Calculated properties

Compound & Space group & Theory & Result & experiment \\
\hline
ThMn$_{2}$Si$_{2}$ & I4/mmm & r2SCAN & bulk modulus 106 GPa & - \\
LuBi$_{2}$O$_{4}$I & P4/mmm & vdW-DF-cx & volume 18 Å³/atom & volume = 17.89 Å³/atom (diffraction) \\
RbTlNi$_{4}$S$_{4}$ & P4/mmm & r²SCAN+rVV10 & density 5.94 g/cm³; energy above competing phases 56 meV/atom; cohesive energy 4.08 eV/atom; states at Fermi level 0.54 per eV per atom & - \\
Cu$_{3}$FeS$_{4}$ & P2$_{1}$/m & PBE & volume 17 Å³/atom & - \\